Calculated properties

r2SCAN meta-GGA gives AlB2-type ZrB2 (P6/mmm) a shear modulus G of 239 GPa and an E of 540 GPa. Experimentally, it has a shear modulus of 220 GPa (ceramic, >95% dense) and a Young's modulus of 450 GPa (ceramic).
r2SCAN meta-GGA gives orthorhombic YNiO$_3$ perovskite a theoretical bandgap energy of 0.00 eV.
r2SCAN meta-GGA gives PaCu$_2$In (Fm$\bar{3}$m, No. 225) a ρ(300 K) of 16.5 micro-ohm cm.
TASK predicts that Sn$_3$WO$_6$ (C2/c, No. 15) has a theoretical bandgap energy of 2.77 eV.
r2SCAN meta-GGA predicts that Ta3Se4 (P63/m) has a theoretical bandgap energy of 0.00 eV.
phonons alone in r2SCAN, at 300 K predicts that Zr3NiC (Cmcm) has a r2SCAN electron mean free path at 300 K of 4.9 nm.
HSE06+D3 gives Na2NiO2 (Cmc21) a volume of 11.1 Å³/atom. In the lab, Na2NiO2 (Cmc21) shows a volume of 11.84 Å³/atom (diffraction).
HSE06 hybrid DFT predicts that Li$_2$ZnMnF$_6$ (R$\bar{3}$, No. 148) has a theoretical bandgap energy of 5.25 eV.
r2SCAN0 predicts that Zn2HfO4 (C2/m) has a theoretical direct band gap of 5.66 eV, a mass density of 7.01 g/cm3 and a decomposition energy ΔE$_d$ (compound minus competing phases) of 66 meV per atom.
r2SCAN meta-GGA predicts that CaAs2O6 (P-31m) has a shear modulus G of 73 GPa and an E of 184 GPa.
r2SCAN meta-GGA gives Ni$_3$RhAl$_4$ (P4/mmm, No. 123) a magnetic moment of 0.00 μB/atom.
r2SCAN meta-GGA predicts that TaRu5 (P-62m) has a magnetic moment of 0.00 μB/atom.
r2SCAN meta-GGA gives SrP$_3$ (C2/m, No. 12) (temperature: 600) a c-axis κ$_{lat}$ at 600 K from first-principles Boltzmann transport (r²SCAN) of 1.47 W m-1 K-1.
r2SCAN meta-GGA predicts that K$_2$C$_2$O$_4$ (Pbam, No. 55) has a formation energy per atom of -1.68 eV atom⁻¹. Experiment gives it a formation enthalpy of -1347 kJ/mol (powder, 298.15 K, solution calorimetry).
a thermal average over PBEsol's bands (fitted to HSE06's) gives LiSbO3 (R-3) a HSE06 hole conductivity mass m*$_{cond}$ of 5.368 m₀.
r2SCAN meta-GGA gives a (11$\bar{2}$1)-oriented surface of Fe$_{10}$Al$_6$B (P$\bar{3}$1m, No. 162) a surface formation energy of 1.98 J/m2.
r2SCAN+DMFT at 600 K, paramagnetic gives 3R-NbS$_2$ (double counting: following, kelvin: 600) an energy gap from paramagnetic DMFT of 0.0 eV and a m*/m$_{band}$ (DMFT) of 1.18. Experimentally, NbS2 (P63/mmc) has a band gap of 0 eV (a metal, no gap).
r2SCAN meta-GGA predicts that LiFe$_6$Ge$_6$ (P6/mmm, No. 191) has a mass density of 7.31 g/cm3, a decomposition energy ΔE$_d$ (compound minus competing phases) of 3 meV per atom, a cohesive energy of 4.16 eV atom⁻¹ and a density of states at the Fermi energy of 0.41 per eV per atom. Experiment gives LiFe6Ge6 (hexagonal, P6/mmm) a density of 7.21 g/cm³ (directly measured, not X-ray density).
HSE06 hybrid DFT predicts that LuAgTe$_2$ (P3m1, No. 156) has a κ$_L$ along the highest-κ$_L$ direction (BTE, HSE06, 300 K) of 1.01 W m-1 K-1.
HSE06 hybrid DFT gives Zn$_2$GeS$_4$ (I$\bar{4}$2m, No. 121) a HSE06 lattice thermal conductivity in the a direction at 300 K from the phonon BTE of 10.49 W m-1 K-1, a BTE-calculated LTC along the b axis at 300 K using HSE06 of 10.49 W m-1 K-1, a phonon thermal conductivity along c at 300 K from Boltzmann transport calculations with the HSE06 hybrid functional of 17.05 W m-1 K-1, a Λ$_{50}$ at 300 K (phonon BTE, HSE06) of 165.2 nm, a direction-averaged LTC in the isotopically pure limit at 300 K (phonon BTE at the HSE06 level) of 13.25 W m-1 K-1 and a HSE06-BTE ratio of four-phonon to total scattering for heat-conducting modes at T = 300 K of 10.3 %.
r2SCAN meta-GGA gives TiTa$_3$C$_4$ (Pm$\bar{3}$m, No. 221) a shear modulus G of 235 GPa and an E of 568 GPa.
r2SCAN meta-GGA gives BaSr4O5 (C2/m) a magnetic moment of 0.00 μB/atom.
Meep, on r2SCAN predicts that Hf$_4$ZrC$_5$ (I4/m, No. 87) has a WGP extinction ratio at 365 nm of 22.1 dB and a wire-grid polarizer transmittance at 365 nm of 66 %.
r2SCAN meta-GGA predicts that Hg$_4$Te$_3$S (I$\bar{4}$2m, No. 121) has a shear modulus G of 13 GPa and an E of 35 GPa.
r2SCAN meta-GGA gives Ca3BiMn4O12 (Pm) a bulk elastic modulus of 190 GPa.
r2SCAN meta-GGA predicts that Ba4CaTi5O15 (P4/mmm) has a volume of 12.5 Å³/atom.
r2SCAN meta-GGA predicts that Zr$_3$NbC (C2/m, No. 12) has a volume of 18.6 Å³/atom.
HSE06 hybrid DFT predicts that AuAsS (P2$_1$/m, No. 11) has a theoretical bandgap energy of 0.54 eV.
perturbation theory (r2SCAN+U) gives Zn2WO4 (C2/c) an electronic contribution to the dielectric constant as entered in AMSET of 6.3.
r2SCAN+rVV10 predicts that Tb5SnTe5 (C2/m) (remark: 4f levels left out) has a theoretical bandgap energy of 0.00 eV.
HSE06, on the structure from r2SCAN, of the electrons alone, at long wavelengths predicts that PaV$_3$O$_6$ (R3, No. 146) has a birefringence Δn of 1.027 and an optical index n of 2.860.
r2SCAN+rVV10 predicts that ZnAlSbTe (R3m, No. 160) has a LTC in the direction of easiest heat flow at 300 K from the phonon Boltzmann equation at the r2SCAN level of 16.85 W m-1 K-1.